[GW (G0W0@PBE)] rhombohedral GeSnO3 [R-3c]: calculated Eg (direct) = 3.284 eV
[HSE] orthorhombic B3AlP3As [Amm2], P = 1.5 GPa: V/N = 14.1 Å³/atom
[DFT-LDA] rhombohedral cesium rubidium indium fluoride (Cs2RbInF6) [R-3] (remark: doubtful: it includes the strain energy of another functional's geometry): formation energy = -2.94 eV atom⁻¹
[HSE] Hg7Sn [Fm-3m]: V/N = 25.5 Å³/atom
[rigid-ion Morse (force field)] K2NiF4-type Ca2SiO4 [I4/mmm], +1% biaxial strain in the (100) plane: strain energy per atom = 1.548 meV per atom, mean in-plane stress (negative in compression) = 2.235 GPa
[r²SCAN] orthorhombic intermetallic CoPdNi4 [Cmmm]: formation energy = 0.04 eV atom⁻¹
[DFT-LDA] tetragonal intermetallic BaAu2ZnGa [I-4m2]: electronic density of states near the Fermi level (within about 0.2 eV) = 0.495 states/eV per atom
[r²SCAN] triclinic Zn2HgBeMg2Te4S2 [P1]: electron effective mass = 0.18 m_e
[optPBE-vdW] Te4Sb3AsSe2 [Cm]: V/N = 31.5 Å³/atom
[GGA-PBEsol] orthorhombic intermetallic ZrTiPt [Imma] (remark: without LO-TO splitting): top zone-centre optical mode = 331 cm^-1
[GGA-PBEsol] orthorhombic intermetallic Ti2NbRuAl4 [Pmmm]: formation energy = -0.43 eV atom⁻¹
[optB88-vdW] orthorhombic intermetallic MnCo [Pmma], (001) in-plane biaxial strain of +1%, no out-of-plane cell relaxation: calculated E_gap = 0.00 eV
[SCAN+rVV10] tetragonal ordered Hg0.5Zn0.5Se [I-42d]: V/N = 25.3 Å³/atom
[BEEF-vdW] TaCo [Cmcm]: calculated E_gap = 0.00 eV
[DFT-LDA] 3R-MoSe2 [R3m], uniaxial strain ε = -3% along [11-20] (remark: without LO-TO splitting): top zone-centre optical mode = 356 cm^-1 [experiment: MoSe2 (bilayer, P63/mmc): highest zone-centre phonon = 354 cm⁻¹ (few layers, 2 layers, 4 K, near-resonant Raman)]
[HSE] VWIrAu [Pmmm]: bulk modulus B0 = 291 GPa
[DFT-LDA] cubic intermetallic PtCu2 [Fm-3m], same cell size and shape as PtAl2 (remark: without LO-TO splitting): top zone-centre optical mode = 163 cm^-1
[r²SCAN] tetragonal ordered TaW0.5Mo1.5 [P4/mmm]: V/N = 16.4 Å³/atom
[MACE-MPA-0 (machine-learned potential)] HfNb2CN2 [I4mm]: isotropic shear modulus μ (Hill approximation) = 132.8 GPa, modulus of elasticity (Hill average) = 346.7 GPa, elastic stiffness constant C11 = 498.5 GPa, elastic stiffness constant C12 = 268.4 GPa, elastic stiffness constant C13 = 157.4 GPa, elastic stiffness constant C33 = 519.6 GPa
[CHGNet 0.3.0 (machine-learned potential)] rhombohedral yttrium indium gallium nitride (Y2In2GaN5) [R-3m], (10-10) biaxial strain, ε = -1.5%: strain energy per atom = 1.957 meV per atom, mean in-plane stress (negative in compression) = -2.052 GPa
[GGA-PBEsol] monoclinic barium strontium lead telluride (Ba2SrPbTe4) [P2/m]: static dielectric constant = 18.7
[r²SCAN] tetragonal Al2CS [P-4m2]: bulk modulus B0 = 123 GPa
[rVV10] triclinic Sc2Si4O11 [P-1]: formation energy = -3.02 eV atom⁻¹
[r²SCAN] tetragonal intermetallic Cu2Ag [P4/nmm], same cell size and shape as Cu2Sn: electronic density of states near the Fermi level (within about 0.2 eV) = 0.271 states/eV per atom, unscreened plasma energy averaged over polarisation directions = 7.666 eV, ωp (basal plane) = 7.594 eV, ħω_p,c = 7.809 eV, orientationally averaged ρλ figure of merit = 9.560 10⁻¹⁶ Ω m², product of resistivity and electron mean free path in the ab plane = 9.663 10⁻¹⁶ Ω m²